[PET-MAD-S 1.6 (machine-learned potential)] rock-salt calcium sulfide (Fm3̄m), -1.5% biaxial strain in the (001) plane: energy relative to the unstrained structure = 5.131 meV/atom, mean in-plane stress σ∥ (positive = tensile) = -2.455 GPa
[GGA-PBEsol] ZrTa₇C₈ (I4/mmm), -2.4% biaxial strain in the (001) plane (remark: doubtful): N(E) within ~0.4 eV of EF = 0.287 states/eV per atom
[PET-OMat-S (machine-learned potential)] L21 TaFe₂Al (remark: without LO-TO splitting): highest phonon wavenumber at q = 0 (without LO–TO splitting) = 336 1/cm
[GGA-PBEsol] LiPdAl₂ (Fm3̄m): V/N = 13.8 Å³/atom; vs experiment: volume 13.81 Å³/atom (diffraction)
[GLLB-SC] K2PbF6 (Fm-3m): computed Eg = 6.50 eV
[r²SCAN] Sc₃YAl₂N₆ (Cm): computed Eg = 2.50 eV
[PBE0@PBE] AlP (R-3m): computed Eg = 1.89 eV; vs experiment: AlP (cubic, F-43m): band gap 2.42 eV
[MACE-MPA-0 (machine-learned potential)] NbWSi₄ (Cmmm): modulus of rigidity (Hill average) = 164.0 GPa, aggregate Young's modulus Y (VRH) = 403.2 GPa, Poisson's ratio (Hill) = 0.229, polycrystalline longitudinal sound velocity = 7.761 km s⁻¹, isotropic aggregate VS = 4.600 km s⁻¹, θD from the mean sound velocity = 630.9 K
[GGA-PBE] CdMg (P-6m2), on the lattice of CdZn: elastic constant C13 = 51.58 GPa, elastic constant C33 = 74.49 GPa, elastic constant C44 = 19.32 GPa, Poisson's ratio (Hill) = 0.336, polycrystalline longitudinal sound velocity = 4.383 km s⁻¹, isotropic aggregate VS = 2.179 km s⁻¹
[GGA-PBE] RhRu₂Al₃ (P3̄m1): formation enthalpy = -0.82 eV per atom
[GGA-PBE] TiSnS₂Se₂, two-dimensional (2D) nanosheet, +0.5% biaxial strain in its plane: computed Eg = 0.00 eV
[WC] FeIrNi (Imm2) (remark: not the ground state; doubtful): N(E) within ~0.2 eV of EF = 1.213 states/eV per atom, average vF = 2.862 10⁵ m/s